First-principles data

According to PBE+D3, beta-InSe (P63/mmc) (remark: without LO-TO splitting) has a top zone-centre optical mode of 224 1/cm. As measured, InSe (P63/mmc) has a highest zone-centre phonon of 227 cm⁻¹ (micro-Raman at room temperature).

According to SevenNet-l3i5 (machine-learned potential), LiNiO6Br (P312, trigonal) (remark: without LO-TO splitting) has a top zone-centre optical mode of 634 1/cm.

At the Stillinger-Weber (force field) level, Hg5S4Te (I-4m2) (remark: without LO-TO splitting) shows a top zone-centre optical mode of 345 1/cm.

At the PET-OMat-S (machine-learned potential) level, TiMoSi (P-62m) (remark: without LO-TO splitting) shows a top zone-centre optical mode of 439 1/cm.

At the PBE level, GeSi5 (Pmma) (remark: without LO-TO splitting) shows a top zone-centre optical mode of 492 1/cm.

According to PET-MAD-S 1.6+D3(BJ) (machine-learned potential), Ag2PtF6 (P-3m1, trigonal) (remark: without LO-TO splitting) has a top zone-centre optical mode of 573 1/cm.

According to r2SCAN, AlGaCO (R3m, rhombohedral) (at p = 10 GPa) (remark: without LO-TO splitting) has a top zone-centre optical mode of 764 1/cm.

According to PBEsol, HfNiGe (F-43m, cubic) (under biaxial strain of +2% in the (001) plane) (remark: without LO-TO splitting) has a top zone-centre optical mode of 238 1/cm.

According to PET-OMat-S (machine-learned potential), fluorite-type Al2Cu (Fm-3m) (-1.5% biaxial strain in the (001) plane) (remark: without LO-TO splitting) has a top zone-centre optical mode of 295 1/cm.

According to PBE+D3(BJ), AlB5P6 (P-6m2, hexagonal) (remark: without LO-TO splitting) has a top zone-centre optical mode of 946 1/cm.

According to Stillinger-Weber (force field), Cd2SeS (P-4m2) (remark: without LO-TO splitting) has a top zone-centre optical mode of 368 1/cm.

According to Stillinger-Weber (force field), Cd5HgTe6 (P3m1, trigonal) (remark: without LO-TO splitting) has a top zone-centre optical mode of 203 1/cm.

At the PET-OMAD-S (machine-learned potential) level, NbNiSi (F-43m, cubic) (at p = 6 GPa) (remark: without LO-TO splitting) shows a top zone-centre optical mode of 320 1/cm.

At the PBE level, PbZnSeTe (P3m1, trigonal) (remark: without LO-TO splitting) shows a top zone-centre optical mode of 177 1/cm.

According to PET-MAD-S 1.6+D3(BJ) (machine-learned potential), Sb2Te3 (R-3m, rhombohedral) (under biaxial strain of +1% in the (0001) plane, other dimensions fixed) (remark: without LO-TO splitting) has a top zone-centre optical mode of 176 1/cm. When unstrained Sb2Te3 (rhombohedral, R-3m) is measured, the highest zone-centre phonon is 165 cm⁻¹ (Raman spectroscopy).

According to PBEsol, CsCl-type CoFe (remark: without LO-TO splitting) has a top zone-centre optical mode of 249 1/cm.